FeNiZn₄CdAg (Pmmm), 1 + 1 superlattice / DFT (r2SCAN) (remark: doubtful: it includes the strain energy of another functional's geometry) / formation enthalpy: 0.06 eV per atom
MgZnC (F-43m), 1 + 1 superlattice / PBEsol+D3 / formation enthalpy: 0.33 eV per atom
YLuTa₂S₈ (P2/m), 2 + 2 superlattice / r²SCAN+rVV10 (remark: doubtful: it includes the strain energy of another functional's geometry) / formation enthalpy: -1.61 eV per atom
Au₂In₂Sn (P3m1) / DFT (r2SCAN) / formation enthalpy: -0.06 eV per atom
Cu3Au-type Pt₃Pb / PET-OMat-S (machine-learned potential) / formation enthalpy: -0.08 eV per atom
NaLiPbGeBr₃Cl₃ (R3), 2 + 2 superlattice / GAM / formation enthalpy: -1.24 eV per atom
Ti2W4MnCo (P-4m2), 1 + 1 superlattice / DFT (LDA) (remark: doubtful: it includes the strain energy of another functional's geometry) / formation enthalpy: -0.10 eV per atom
ordered Cd₀.₅Hg₀.₅SnSe (Pmma), 2 + 2 superlattice / SCAN (remark: doubtful: it includes the strain energy of another functional's geometry) / formation enthalpy: -0.21 eV per atom
Ca₄AgAuN₂ (Amm2), 1 + 1 superlattice / SG4 / formation enthalpy: -0.65 eV per atom
rubidium fluoride (Cmcm) / OFR2 (remark: doubtful: it includes the strain energy of another functional's geometry) / formation enthalpy: -2.61 eV per atom [experimental value: RbF (rock-salt, Fm-3m): formation enthalpy = -549.1 kJ/mol (298 K)]
Ti₂Pt₂CuPdAu₂ (P-4m2), 1 + 1 superlattice / LAK (remark: doubtful: it includes the strain energy of another functional's geometry) / formation enthalpy: -0.49 eV per atom
ordered Ta₀.₅Nb₀.₅N (Pbcm), 2 + 2 superlattice / RPA@r²SCAN / formation enthalpy: -1.20 eV per atom
ScHf₂As (Cmcm) / hybrid DFT (HSE06) / formation enthalpy: -0.73 eV per atom
NaAgCdSeS (P3m1), 1 + 1 superlattice / hybrid DFT (HSE06) / formation enthalpy: -0.69 eV per atom
Ca₂LaScCu₂Se₆ (Pm), 1 + 1 superlattice / PET-OMat-S (machine-learned potential) / formation enthalpy: -1.45 eV per atom
Cu3FeSe2S2 (Cmm2), 1 + 1 superlattice / hybrid DFT (HSE06) / formation enthalpy: -0.30 eV per atom
HfAuIn (F-43m) / WC / formation enthalpy: -0.46 eV per atom
NbVSe₄ (R3m), 2 + 2 superlattice / r²SCAN+D3(BJ) / formation enthalpy: -0.90 eV per atom
Li2YAg (F-43m) / DFT (r2SCAN) / formation enthalpy: -0.04 eV per atom
Cr₂As (Fm-3m) / hybrid DFT (HSE06) (remark: not the ground state; doubtful: it includes the strain energy of another functional's geometry) / formation enthalpy: 0.22 eV per atom
Ga3P2As (I-4m2) / hybrid DFT (HSE06) / formation enthalpy: -0.49 eV per atom
cubic Laves phase ZrMn₂ / DFT (LDA) (remark: doubtful) / formation enthalpy: -0.23 eV per atom [experimental value: ZrMn2 (P63/mmc): formation enthalpy = -66.6 kJ/mol, or -0.2301 eV/atom (high-temperature drop calorimetry)]
IrSnPb (P4/nmm), 1 + 1 superlattice / mBEEF / formation enthalpy: -0.15 eV per atom
ordered MnCoSi₀.₅Ge₀.₅ (P-6m2), 1 + 1 superlattice / hybrid DFT (HSE06) (remark: doubtful: it includes the strain energy of another functional's geometry) / formation enthalpy: -0.11 eV per atom
ordered ZrTaSe₀.₅S₀.₅Te₃ (P3m1), 1 + 1 superlattice / r²SCAN+D3(BJ) / formation enthalpy: -0.88 eV per atom
ordered IrRh₂Al₁.₅Ga₁.₅ (Pmmm), 2 + 2 superlattice / hybrid DFT (HSE06) / formation enthalpy: -1.05 eV per atom
ordered KZn₀.₅Cd₀.₅F₃ (P4/mmm), 2 + 2 superlattice / SevenNet-0 (machine-learned potential) / formation enthalpy: -2.47 eV per atom
La₂Lu₂Si₂O (I4/mmm) / hybrid DFT (HSE06) / formation enthalpy: -1.43 eV per atom
Cr₃Ge (P6₃/mmc) / DFT (r2SCAN) / formation enthalpy: 0.25 eV per atom
Cu₂GeTeSe₂ (Cmc2₁) / rSCAN / formation enthalpy: -0.22 eV per atom
VAgAu (C2/m), 2 + 2 superlattice / LAK (remark: doubtful: it includes the strain energy of another functional's geometry) / formation enthalpy: 0.32 eV per atom
BaLiCuO₂ (Imma), 1 + 1 superlattice / MACE-MPA-0 (machine-learned potential) / formation enthalpy: -1.72 eV per atom